When cubic Rb6OTe2 in Fm-3m (at the lattice parameters of Cs6OTe2) is calculated with r2SCAN meta-GGA, the mean distance to the closest neighbouring atom is 2.989 Å and the d_avg (Rb site to first-shell neighbours) is 2.672 Å.
We ran PET-MAD-S 1.6 (machine-learned potential) on moncheite (PtTe2) (remark: without LO-TO splitting) and found that its highest optical phonon frequency at Γ is 161 cm⁻¹.
When rhombohedral Zn6HgSe3Te4 in R3m (at the lattice parameters of Cd6HgSe3Te4) is calculated with r2SCAN meta-GGA, the lowest zone-centre optic mode frequency (negative when imaginary) is 18.94 cm⁻¹.
When rhombohedral InBiTe2 in R3m is calculated with vdW-DF2, the lowest zone-centre optic mode frequency (negative when imaginary) is 39.68 cm⁻¹.
When triclinic ordered InAl0.5Ga0.5Te3 in P1 is calculated with DFT (PBEsol) (remark: doubtful), the εs is 15.
When orthorhombic NaK2TlBr4 in Cmmm is calculated with r2SCAN meta-GGA, the average distance d_avg from K to the 6 nearest atoms is 3.238 Å.
We ran DFT-LDA on tetragonal ordered Cd0.8Zn0.2S in I-4m2 and found that its hole conductivity effective mass (directional harmonic mean) is 0.300 mₑ.
We ran MN15 on Be4Zn4S7Se in P3m1 and found that its calculated direct gap Eg,dir is 5.667 eV.
We ran HSE06 hybrid DFT on BaSrAgBi in F-43m and found that its calculated direct gap Eg,dir is 0.647 eV.
We ran r2SCAN meta-GGA on hexagonal LuNiZn4 in P-6m2 and found that its average volume per atom is 15 Å^3/atom.
When cubic MgPdCuGa in F-43m is calculated with r2SCAN meta-GGA, the lowest zone-centre optic mode frequency (negative when imaginary) is 109.7 cm⁻¹.
We ran BLYP on tetragonal ordered Sn0.5Ge0.5O2 in I-4m2 (at a pressure of 5 GPa) and found that its calculated direct gap Eg,dir is 2.292 eV.
We ran PET-OMat-S (machine-learned potential) on tetragonal LaRhGe in I41md and found that its lowest zone-centre optic mode frequency (negative when imaginary) is 24.60 cm⁻¹.
We ran DFT (PBEsol) on rhombohedral BaCu2Sn in R-3m and found that its formation energy is -0.3 eV/atom.
We ran r2SCAN-L on tetragonal Cu4PtAl5 in P4/mmm and found that its average volume per atom is 13 Å^3/atom.
We ran r2SCAN meta-GGA on triclinic NaCuHgSnSSe3 in P1 and found that its formation energy is -0.5 eV/atom.
We ran DFT (PBEsol) on monoclinic CdBi2Te2Se2 in C2 and found that its formation energy is -0.2 eV/atom.
When monoclinic ZrMo2O8 in C2/c (uniaxial strain ∥ [100]: -2%) is calculated with GW (G0W0 from r2SCAN), the calculated band gap is 4.6 eV.
When trigonal BeZn3SSe3 in P3m1 is calculated with SCAN+rVV10, the effective mass of electrons is 0.18 mₑ.
We ran HSE06 hybrid DFT on orthorhombic ScTaO4 in Cmc21 and found that its calculated band gap is 5.1 eV.
When GeSiC2 in P-6m2 is calculated with r2SCAN+D3(BJ) (remark: without LO-TO splitting), the highest optical phonon frequency at Γ is 939 cm⁻¹.
We ran SCAN+rVV10 on monoclinic Sr2CdB2O6 in C2/m and found that its formation energy is -2.8 eV/atom.
We ran HSE06 hybrid DFT on tetragonal Rh2CuAl in P4/mmm and found that its elastic Debye temperature θD is 428.9 K.
We ran PET-OMat-S (machine-learned potential) on tetragonal TiGeSi in P4/mmm and found that its formation energy is -0.3 eV/atom.
When rhombohedral CuCrSe2 in R3m (at a pressure of 5 GPa) is calculated with HSE12, the magnetic moment is 0.8 μB per atom.
When tetragonal Ru2PtPd in P4/mmm is calculated with DFT (PBEsol), the formation energy is 0.2 eV/atom.
We ran DFT (PBEsol) on hexagonal YN in P63/mmc and found that its calculated direct gap Eg,dir is 0.861 eV. In the lab, YN (Fm-3m) shows a smallest direct gap of 1.45 eV (powder, optical absorption edge).
We ran DFT (PBEsol) on rhombohedral SrLa2TiO6 in R-3 (remark: doubtful) and found that its effective mass of electrons is 1.85 mₑ.
We ran optB88-vdW on orthorhombic InAl4NAs4 in Imm2 and found that its average volume per atom is 21 Å^3/atom.
We ran HISS on rhombohedral Ba2HgCu in R3m and found that its lowest zone-centre optic mode frequency (negative when imaginary) is 40.15 cm⁻¹.
We ran DFT (PBEsol) on rhombohedral ordered MgGa1.5Al0.5O4 in R3m and found that its incompressibility is 180 GPa.
We ran DFT (PBEsol) on Mg3Y in Pm-3m and found that its DOS within ~0.2 eV of EF is 0.903 states/eV per atom, its mean carrier speed at the Fermi energy is 4.461 10⁵ m/s, its free-carrier plasma energy averaged over all directions is 4.788 eV and its mean ρ0 × λ over crystal directions is 11.26 10⁻¹⁶ Ω m².